First-principles data

We ran DFT (r2SCAN) on BeMg$_2$ZnS$_4$ (space group P-42m, tetragonal) and found that its volume is 19.6 Å³ per atom.
Experiment gives TiO2 (P42/mnm) a volume of 10.40 Å³/atom (diffraction). We ran rigid-ion Morse (force field) on TiO$_2$ (space group C2/m, monoclinic) and found that its volume is 11.9 Å³ per atom.
When W$_3$Mo (space group P4/mmm, tetragonal) is calculated with vdW-DF, the volume is 16.5 Å³ per atom.
Experiment gives BN (P63/mmc) a volume of 9.04 Å³/atom (diffraction). When hexagonal BN is calculated with DFT-LDA, the volume is 8.7 Å³ per atom.
We ran r2SCAN+rVV10 on Na2PbGeTe4 (space group I-42m) and found that its volume is 30.5 Å³ per atom.
We ran MS-B86bl on Pd9CdIn2 (space group P-3m1) and found that its volume is 15.9 Å³ per atom.
We ran DFT (r2SCAN) on Zr4Ga3Si5 (space group Cm) and found that its volume is 17.3 Å³ per atom.
When La$_2$NiRhGe$_6$ (space group Amm2, orthorhombic) is calculated with GAM, the volume is 19.6 Å³ per atom.
We ran r2SCAN+D3(BJ) on Li$_2$ZrI$_6$ (space group R-3, rhombohedral) and found that its volume is 34.1 Å³ per atom.
We ran BEEF-vdW on Zr2AlC (space group C2/m) and found that its volume is 17.3 Å³ per atom.
When unstrained ZnSe (P63mc) is measured, the volume is 22.39 Å³/atom (diffraction). When wurtzite ZnSe (uniaxial [11-20] strain of -0.5%) is calculated with Stillinger-Weber (force field), the volume is 22.7 Å³ per atom.
We ran DFT (r2SCAN) on ZnGaAlSeTe$_3$ (space group P1, triclinic) and found that its volume is 29.3 Å³ per atom.
In the lab, Ru (P63/mmc) shows a volume of 13.55 Å³/atom (diffraction). When Ru (space group R-3m) is calculated with hybrid DFT (HSE06), the volume is 13.2 Å³ per atom.
When Ga2Al2P3Sb (space group Amm2) is calculated with DFT (PBEsol), the volume is 22.3 Å³ per atom.
When KBr3 (space group R-3m) is calculated with hybrid DFT (HSE06), the volume is 48.2 Å³ per atom.
When unstrained Nb (Im-3m) is measured, the volume is 18.07 Å³/atom (diffraction). We ran DFT (PBEsol) on Nb (space group Im-3m) (-0.75% uniaxial strain along [001]) and found that its volume is 17.4 Å³ per atom.